First-principles data

formula; space group; system; theory; result; experiment
rhombohedral LiSbO₃; R3̄c; -; PBEsol; "elastic tensor component C33 254.6 GPa; elastic tensor component C44 116.2 GPa; Poisson's ratio νH in the Hill approximation 0.232; polycrystalline P-wave velocity 7.151 km/s; vt (polycrystal) 4.223 km/s; θD from elastic constants 637.0 K"; -
rhombohedral intermetallic Ti₃Co₄Pt; R3̄m; -; r²SCAN; "elastic tensor component C33 339.8 GPa; elastic tensor component C44 62.29 GPa; Poisson's ratio νH in the Hill approximation 0.352; polycrystalline P-wave velocity 5.730 km/s; vt (polycrystal) 2.736 km/s; θD from elastic constants 393.8 K"; -
Rb2NaCoH6; P-3m1; -; r²SCAN; "elastic tensor component C33 50.48 GPa; elastic tensor component C44 4.63 GPa; Poisson's ratio νH in the Hill approximation 0.227; polycrystalline P-wave velocity 3.228 km/s; vt (polycrystal) 1.918 km/s; θD from elastic constants 248.1 K"; -
trigonal aluminum indium chromium oxide AlInCr₂O₈; P3̄m1; same cell size and shape as ScInCr₂O₈; r²SCAN; "elastic tensor component C33 17.42 GPa; elastic tensor component C44 9.17 GPa; Poisson's ratio νH in the Hill approximation 0.197"; -
HfSeH2; R3m; -; vdW-DF2; "elastic tensor component C33 177.8 GPa; elastic tensor component C44 45.00 GPa; Poisson's ratio νH in the Hill approximation 0.249; polycrystalline P-wave velocity 4.533 km/s; vt (polycrystal) 2.621 km/s; θD from elastic constants 368.3 K"; -
tetragonal rhodium palladium phosphide RhPdP; P4/nmm; -; PBEsol; "elastic tensor component C33 389.1 GPa; elastic tensor component C44 39.48 GPa; Poisson's ratio νH in the Hill approximation 0.356; polycrystalline P-wave velocity 5.485 km/s; vt (polycrystal) 2.596 km/s; θD from elastic constants 360.4 K"; -
BaCaAsBr; R-3m; -; r²SCAN; "elastic tensor component C33 29.15 GPa; elastic tensor component C44 22.62 GPa; Poisson's ratio νH in the Hill approximation 0.300; polycrystalline P-wave velocity 3.483 km/s; vt (polycrystal) 1.861 km/s; θD from elastic constants 189.1 K"; -
trigonal ordered Mo₀.₅W₀.₅Al₅; P312; -; HSE06; "elastic tensor component C33 303.8 GPa; elastic tensor component C44 118.4 GPa; Poisson's ratio νH in the Hill approximation 0.181; polycrystalline P-wave velocity 7.463 km/s; vt (polycrystal) 4.659 km/s; θD from elastic constants 617.4 K"; -
hexagonal hafnium chromium phosphide HfCr₆P₄; P6̄m2; -; PBEsol; "elastic tensor component C33 312.0 GPa; elastic tensor component C44 135.2 GPa; Poisson's ratio νH in the Hill approximation 0.315; polycrystalline P-wave velocity 6.976 km/s; vt (polycrystal) 3.623 km/s; θD from elastic constants 525.9 K"; -
trigonal strontium magnesium sulfide Sr₂MgS₃; P3̄m1; -; HSE06; "elastic tensor component C33 104.5 GPa; elastic tensor component C44 39.81 GPa; Poisson's ratio νH in the Hill approximation 0.264; polycrystalline P-wave velocity 5.447 km/s; vt (polycrystal) 3.086 km/s; θD from elastic constants 354.7 K"; -
tetragonal intermetallic AgTl₅; P4/mmm; -; PBEsol; "elastic tensor component C33 46.05 GPa; elastic tensor component C44 9.95 GPa; Poisson's ratio νH in the Hill approximation 0.438; polycrystalline P-wave velocity 1.992 km/s; vt (polycrystal) 0.661 km/s; θD from elastic constants 75.32 K"; -
tetragonal intermetallic Ti₅WCo₄; P4/mmm; P = 4 GPa; PBEsol; "elastic tensor component C33 331.5 GPa; elastic tensor component C44 62.75 GPa; Poisson's ratio νH in the Hill approximation 0.376; polycrystalline P-wave velocity 5.844 km/s; vt (polycrystal) 2.605 km/s; θD from elastic constants 372.3 K"; -
tetragonal ordered Ba₀.₅Ca₀.₅O; P4/mmm; -; LDA; "elastic tensor component C33 187.7 GPa; elastic tensor component C44 46.73 GPa; Poisson's ratio νH in the Hill approximation 0.279; polycrystalline P-wave velocity 5.733 km/s; vt (polycrystal) 3.173 km/s; θD from elastic constants 408.7 K"; -
tetragonal intermetallic Hf₅Zn₂Al; I4/mmm; same cell size and shape as Ti₅Zn₂Al; PBEsol; "elastic tensor component C33 278.3 GPa; elastic tensor component C44 133.9 GPa; Poisson's ratio νH in the Hill approximation 0.340; polycrystalline P-wave velocity 4.830 km/s; vt (polycrystal) 2.379 km/s; θD from elastic constants 319.1 K"; -
hexagonal ordered ScP₀.₅Sb₀.₅; P6₃/mmc; -; LDA; "elastic tensor component C33 145.9 GPa; elastic tensor component C44 82.18 GPa; Poisson's ratio νH in the Hill approximation 0.301; polycrystalline P-wave velocity 5.447 km/s; vt (polycrystal) 2.906 km/s; θD from elastic constants 353.0 K"; -
tetragonal CdRb₂GeO₄; I4̄; -; PBEsol; "elastic tensor component C33 46.08 GPa; elastic tensor component C44 24.02 GPa; Poisson's ratio νH in the Hill approximation 0.350; polycrystalline P-wave velocity 3.895 km/s; vt (polycrystal) 1.872 km/s; θD from elastic constants 240.3 K"; -
tetragonal Ti₂SiPTe₂; P4̄m2; -; r2SCAN+D3(BJ); "elastic tensor component C33 56.34 GPa; elastic tensor component C44 21.87 GPa; Poisson's ratio νH in the Hill approximation 0.215"; -
rutile GeO₂; P4₂/mnm; -; PBEsol; "elastic tensor component C33 533.4 GPa; elastic tensor component C44 142.2 GPa; Poisson's ratio νH in the Hill approximation 0.258; polycrystalline P-wave velocity 8.153 km/s; vt (polycrystal) 4.659 km/s; θD from elastic constants 729.7 K"; C33 = 599.4 GPa (rutile structure, 298 K), C44 = 161.5 GPa (single crystal, ultrasonics), Poisson's ratio = 0.256 (rutile, 293 K, Hill average of single-crystal elastic constants, ultrasonic pulse), longitudinal speed of sound = 8.56 km/s (rutile, 298 K), transverse speed of sound = 4.9 km/s (rutile, 298 K), Debye temperature = 870 K (tetragonal)
trigonal calcium copper cadmium phosphide Ca₃Cu₂Cd₂P₄; P3̄m1; same cell size and shape as Ca₃Cu₂Zn₂P₄; r²SCAN; "elastic tensor component C33 127.1 GPa; elastic tensor component C44 53.52 GPa; Poisson's ratio νH in the Hill approximation 0.258; polycrystalline P-wave velocity 5.975 km/s; vt (polycrystal) 3.415 km/s; θD from elastic constants 425.9 K"; -
tetragonal K₂Mg₂SbBi; P4mm; -; HSE06; "elastic tensor component C33 34.31 GPa; elastic tensor component C44 11.37 GPa; Poisson's ratio νH in the Hill approximation 0.234; polycrystalline P-wave velocity 3.331 km/s; vt (polycrystal) 1.962 km/s; θD from elastic constants 202.2 K"; -
tetragonal intermetallic WRu₄Ag₃; I4/mmm; -; PBEsol; "elastic tensor component C33 273.5 GPa; elastic tensor component C44 124.7 GPa; Poisson's ratio νH in the Hill approximation 0.326; polycrystalline P-wave velocity 5.171 km/s; vt (polycrystal) 2.629 km/s; θD from elastic constants 357.4 K"; -
tetragonal magnesium indium selenide MgIn₂Se₄; P4̄2m; -; PBEsol; "elastic tensor component C33 39.20 GPa; elastic tensor component C44 21.73 GPa; Poisson's ratio νH in the Hill approximation 0.287; polycrystalline P-wave velocity 3.340 km/s; vt (polycrystal) 1.826 km/s; θD from elastic constants 200.0 K"; -
tetragonal intermetallic Sc₂AgCu₂; I4/mmm; -; r²SCAN; "elastic tensor component C33 125.8 GPa; elastic tensor component C44 47.66 GPa; Poisson's ratio νH in the Hill approximation 0.329; polycrystalline P-wave velocity 4.864 km/s; vt (polycrystal) 2.453 km/s; θD from elastic constants 319.1 K"; -
tetragonal intermetallic Sc₅Ru₄In; P4/mmm; -; PBEsol; "elastic tensor component C33 153.3 GPa; elastic tensor component C44 51.35 GPa; Poisson's ratio νH in the Hill approximation 0.307; polycrystalline P-wave velocity 5.202 km/s; vt (polycrystal) 2.743 km/s; θD from elastic constants 354.5 K"; -
tetragonal intermetallic Pt₄Cu₃Al; I4/mmm; -; PBEsol; "elastic tensor component C33 240.9 GPa; elastic tensor component C44 108.0 GPa; Poisson's ratio νH in the Hill approximation 0.351; polycrystalline P-wave velocity 4.560 km/s; vt (polycrystal) 2.183 km/s; θD from elastic constants 307.6 K"; -
tetragonal ZnAuAgSiTe₄; I4̄; -; r²SCAN; "elastic tensor component C33 69.10 GPa; elastic tensor component C44 23.93 GPa; Poisson's ratio νH in the Hill approximation 0.344; polycrystalline P-wave velocity 3.413 km/s; vt (polycrystal) 1.664 km/s; θD from elastic constants 180.1 K"; -
tetragonal Au₂Rh₂Sr₄CN; I4/mmm; -; PBEsol; "elastic tensor component C33 298.7 GPa; elastic tensor component C44 21.90 GPa; Poisson's ratio νH in the Hill approximation 0.286; polycrystalline P-wave velocity 4.037 km/s; vt (polycrystal) 2.211 km/s; θD from elastic constants 263.3 K"; -
tetragonal ordered InP₀.₂Sb₀.₈; I4̄; P = 3 GPa; r²SCAN; "elastic tensor component C33 83.01 GPa; elastic tensor component C44 33.47 GPa; Poisson's ratio νH in the Hill approximation 0.321; polycrystalline P-wave velocity 4.039 km/s; vt (polycrystal) 2.075 km/s; θD from elastic constants 219.6 K"; -
trigonal ordered CdS₀.₂₅Te₀.₇₅; P3m1; -; PBEsol; "elastic tensor component C33 74.85 GPa; elastic tensor component C44 11.64 GPa; Poisson's ratio νH in the Hill approximation 0.357; polycrystalline P-wave velocity 3.332 km/s; vt (polycrystal) 1.573 km/s; θD from elastic constants 166.3 K"; -
hexagonal intermetallic Nb₃Ni₂; P6₃/mmc; -; HSE06; "elastic tensor component C33 266.6 GPa; elastic tensor component C44 76.74 GPa; Poisson's ratio νH in the Hill approximation 0.393; polycrystalline P-wave velocity 5.391 km/s; vt (polycrystal) 2.268 km/s; θD from elastic constants 301.6 K"; -
rhombohedral intermetallic Sc₄Pd₃In; R3̄m; -; HSE06; "elastic tensor component C33 170.6 GPa; elastic tensor component C44 39.25 GPa; Poisson's ratio νH in the Hill approximation 0.331; polycrystalline P-wave velocity 4.859 km/s; vt (polycrystal) 2.445 km/s; θD from elastic constants 305.4 K"; -
CaMoO4; I41/a; at 16 GPa; r²SCAN; "elastic tensor component C33 219.4 GPa; elastic tensor component C44 50.50 GPa; Poisson's ratio νH in the Hill approximation 0.383; polycrystalline P-wave velocity 6.537 km/s; vt (polycrystal) 2.843 km/s; θD from elastic constants 425.3 K"; "CaMoO4 (I41/a) at ambient pressure: C33 = 126.5 GPa (single crystal), Poisson's ratio = 0.29, longitudinal speed of sound = 5.634 km/s (293 K, Hill average from single-crystal elastic constants), Debye temperature = 432.8 K (298 K, from elastic constants, Hill average from single-crystal elastic constants, ultrasonic pulse); CaMoO4 (tetragonal 4/m, I41/a) at ambient pressure: C44 = 36.9 GPa (single crystal); CaMoO4 (tetragonal, I41/a) at ambient pressure: transverse speed of sound = 3.066 km/s (single crystal, 298 K, Hill average of single-crystal constants, adiabatic, ultrasonic pulse)"